compound; space group; system; functional; remark; result; expt.
NbNi₂Al; P6₃/mmc, hexagonal; Ni_{Nb}⁰, 32-atom simulation cell, with respect to the elemental phases; BLYP; doubtful: it includes the strain energy of another functional's geometry; formation energy E_f 1.07 eV; -
Mg2LaZn3; P6/mmm; Cd substituting for Mg, 1 in 12; optB88-vdW; doubtful: it includes the strain energy of another functional's geometry; substitutional energy -0.03 eV; -
MgZnO2; Pna21; (100) surface, 5.7 Å film; HSE06; -; theoretical direct gap E_g,dir 3.845 eV; MgZnO2 (alloy, P63mc): band gap = 4.5 eV (film)
VRuFePt; Pmmm, orthorhombic; v_{V}⁰, simulation box of 32 atoms; r2SCAN+rVV10; doubtful; "density of states N(E) averaged over approximately E_F ± 0.4 eV 0.792 states/eV per atom; spin polarisation in the vicinity of the Fermi level -38.35 %; cell spin magnetic moment 23.33 Bohr magnetons; maximum spin magnetic moment on a single atom 3.231 Bohr magnetons"; -
Co7Pd; P-6m2; neutral Co vacancy (site 3 of 3), 24-atom cell, Co-rich; PBEsol; -; formation energy E_f 1.99 eV; -
MgSn₃; I4/mmm, tetragonal; V_{Mg}⁰, 32-atom cell, Mg-rich growth conditions; BEEF-vdW; doubtful; formation energy E_f 0.36 eV; -
Ni3Sn-type La₃Al; P6₃/mmc, hexagonal; (0001) surface plane, 8.1-Å-thick slab; r²SCAN; -; work function Φ 3.22 eV; -
GaBNP; P3m1, trigonal; (11-20) surface plane, 4.8-Å-thick slab; MS0; -; valence band maximum below the vacuum level 5.64 eV; -
disodium hexachloropalladate; R-3, rhombohedral; isolated sheet, layer count 2; rVV10; -; valence band maximum below the vacuum level 7.83 eV; -
RuPdSb; F-43m, cubic; -; HSE06; -; "density of states N(E) averaged over approximately E_F ± 0.4 eV 0.456 states/eV per atom; modulus of rigidity (Hill average) 53.02 GPa; VRH Young's modulus 143.9 GPa; stiffness matrix element C11 241.6 GPa; stiffness matrix element C12 131.3 GPa; stiffness matrix element C44 51.64 GPa"; -
Ti₅TaIr₂; P-4m2, tetragonal; Ir_{Ti}⁰ (site 1 of 2), 32-atom simulation cell, with respect to the elemental phases; r²SCAN; -; formation energy E_f -1.20 eV; -
Ba4C2N4Br2ICl; P1; -; HSE06; -; formation enthalpy -1.57 eV atom⁻¹; -
Hf₂Mo₄CN₅; C2, monoclinic; C_{N}⁰ (site 2 of 3), simulation box of 36 atoms; HSE06; -; density of states N(E) averaged over approximately E_F ± 0.4 eV 0.273 states/eV per atom; -
Co₇Pd₃; P-6m2, hexagonal; Fe_{Co} (site 3 of 4), 14.3% Fe substitution; AM05; -; "density of states N(E) averaged over approximately E_F ± 0.4 eV 1.023 states/eV per atom; spin polarisation in the vicinity of the Fermi level -62.09 %; cell spin magnetic moment 13.93 Bohr magnetons; maximum spin magnetic moment on a single atom 2.803 Bohr magnetons"; -
Y₃Sc₂; R-3m, rhombohedral; (11-20) surface plane, 6.8-Å-thick slab; HSEsol; doubtful: it includes the strain energy of another functional's geometry; surface energy per unit area 1.21 J/m²; -
MgZr₆Sn; P-6m2, hexagonal; -; PBEsol; -; "stiffness matrix element C33 183.1 GPa; stiffness matrix element C44 40.85 GPa; Poisson's ratio (Voigt–Reuss–Hill average) 0.303; longitudinal wave velocity of the polycrystalline aggregate 4.885 km s⁻¹; aggregate shear-wave velocity V_S 2.599 km s⁻¹; Debye temperature derived from elastic moduli 310.5 K"; -